compound & space group & system & method & remark & result & lab value \\
\hline
In2PbF4 & I4/mmm & - & LDA & - & ΔH_f -2.08 eV atom⁻¹ & - \\
BaSrMgS2I2 & Cmmm & - & PET-OMat-S (machine-learned potential) & - & bulk elastic modulus 31 GPa & - \\
bornhardtite (Co3Se4) & - & - & PBEsol & - & cell volume per atom 16.2 Å^3/atom & Co3Se4 (C2/m): volume = 16.40 Å³/atom (diffraction) \\
VCr2MgB4 & Pmmm, orthorhombic & - & SevenNet-l3i5 (machine-learned potential) & - & G_VRH 107.7 GPa; VRH-averaged elastic modulus E 262.0 GPa; Poisson's ratio (Voigt–Reuss–Hill average) 0.217; longitudinal wave velocity of the polycrystalline aggregate 7.787 km s⁻¹; polycrystalline transverse sound velocity 4.682 km s⁻¹; θ_D^el 730.4 K & - \\
YCo2Ga2 & I4/mmm, tetragonal & - & MGGAC & - & calculated E_g 0.00 eV & - \\
WIr2Co & Amm2, orthorhombic & - & LDA & - & magnetic moment per atom 0.07 μB/atom & - \\
Zr3S5Se & P3m1, trigonal & - & r²SCAN+D3(BJ) & - & calculated direct band gap 1.084 eV & - \\
AgRbSn2O3 & R-3m & - & PBEsol & - & cell volume per atom 19.8 Å^3/atom & - \\
orthorhombic MnAl6 & - & -1.5% uniaxial strain along [001] & HSE06 & - & calculated E_g 0.00 eV & unstrained MnAl6 (Cmcm): band gap = 0 eV (metallic, no gap) \\
CoNi2 & C2/m, monoclinic & - & PBEsol & - & DOS near E_F (about ±0.2 eV) 1.069 states/eV per atom; degree of spin polarisation around E_F -71.02 %; largest local spin magnetic moment μ_spin 1.661 μ_B & - \\
Sc3Pd2Hg & P4/mmm, tetragonal & - & PET-OMat-S (machine-learned potential) & without LO-TO splitting & highest phonon wavenumber at q = 0 (without LO–TO splitting) 242 1/cm & - \\
CS2 & P42/mnm & at 2 GPa & rVV10 & - & minimum optical phonon frequency ω_min at the Γ point (imaginary modes negative) 81.81 1/cm & - \\
Mg4LaIn3 & P4/mmm, tetragonal & - & PBEsol & - & cell volume per atom 25.7 Å^3/atom & - \\
PdCrSe4 & P2/m & - & rev-vdW-DF2 & - & ΔH_f -0.35 eV atom⁻¹ & - \\
bromoform (CHBr3) & P63, hexagonal & at 8 GPa & HSE06+D3 & - & calculated E_g 4.43 eV & - \\
Ba2LaNbO6 & C2/m, monoclinic & -3% uniaxial strain along [010] & B1WC & - & calculated direct band gap 4.632 eV & - \\
Sc4In2GaN7 & I4mm, tetragonal & +0.8% uniaxial strain along [001] & r2SCAN & - & E_strained − E_unstrained 0.549 meV per atom; stress along the uniaxial loading direction (positive for tension) 2.056 GPa & - \\
Y2Sc2O & P4/mmm, tetragonal & at 2 GPa & PBEsol & - & DOS near E_F (about ±0.2 eV) 1.043 states/eV per atom & - \\
Sn4SiGe3 & R3m, rhombohedral & +1.5% uniaxial strain along [0001] & r2SCAN & - & DOS near E_F (about ±0.2 eV) 0.107 states/eV per atom; E_strained − E_unstrained 1.905 meV per atom; stress along the uniaxial loading direction (positive for tension) 1.490 GPa & - \\
Sr2Cu2MgO2Se2 & I4/mmm, tetragonal & - & r2SCAN & - & calculated E_g 1.71 eV & - \\
Ti4AgAl5 & P4/mmm, tetragonal & - & PBEsol & - & ΔH_f -0.36 eV atom⁻¹ & - \\
zinc-blende ZnSe & F-43m & +1.2% shear strain between [110] and [001] & PET-MAD-S 1.6 (machine-learned potential) & - & E_strained − E_unstrained 0.404 meV per atom; shear stress σ_s 0.481 GPa & - \\
Ti2Al2C3 & C2/m, monoclinic & - & PBEsol & - & DOS near E_F (about ±0.2 eV) 0.379 states/eV per atom & - \\
Zr3TiBi4 & P3m1 & - & HSE06 & - & elastic stiffness constant C33 127.5 GPa; elastic stiffness constant C44 84.70 GPa; Poisson's ratio (Voigt–Reuss–Hill average) 0.311; longitudinal wave velocity of the polycrystalline aggregate 3.895 km s⁻¹; polycrystalline transverse sound velocity 2.041 km s⁻¹; θ_D^el 231.0 K & - \\
Pb4SnSe3Te2 & R3m, rhombohedral & +1.5% biaxial strain in the (11-20) plane & r2SCAN & doubtful: the cells may differ in a second way, such as a distortion that only some of them made, so their differences needn't come from the stated change & calculated direct band gap 0.742 eV & - \\
MnHfF6 & R-3, rhombohedral & - & r2SCAN & doubtful: it includes the strain energy of another functional's geometry & ΔH_f -3.59 eV atom⁻¹ & - \\
AuGaS2 & P42/m, tetragonal & - & PBEsol & without LO-TO splitting & highest phonon wavenumber at q = 0 (without LO–TO splitting) 375 1/cm & - \\
CsGdCdSe3 & Cmcm, orthorhombic & - & r2SCAN & - & largest local spin magnetic moment μ_spin 6.987 μ_B & - \\
LiAgTlAlS4 & I-4 & - & WC & doubtful: it includes the strain energy of another functional's geometry & ΔH_f -0.78 eV atom⁻¹ & - \\
Co4Al3Ge & Pmmm, orthorhombic & -3% uniaxial strain along [001] & PBEsol & - & DOS near E_F (about ±0.2 eV) 0.523 states/eV per atom; largest local spin magnetic moment μ_spin 0.000 μ_B; E_strained − E_unstrained 3.373 meV per atom; stress along the uniaxial loading direction (positive for tension) -2.838 GPa & - \\
GaAlO3 & Cmc21, orthorhombic & - & HSE06+D3(BJ) & - & E_onset (α = 10 μm⁻¹) 5.913 eV; reflectance at 589 nm 7.976 %; refractive index n (λ = 589 nm) 1.787; Im(ñ) at 589 nm 0.000; refractive index n (λ = 193 nm) 2.036; Im(ñ) at 193 nm 0.212 & - \\
Ta2Nb4As3Bi3 & Cm, monoclinic & - & r2SCAN & - & DOS near E_F (about ±0.4 eV) 0.410 states/eV per atom & - \\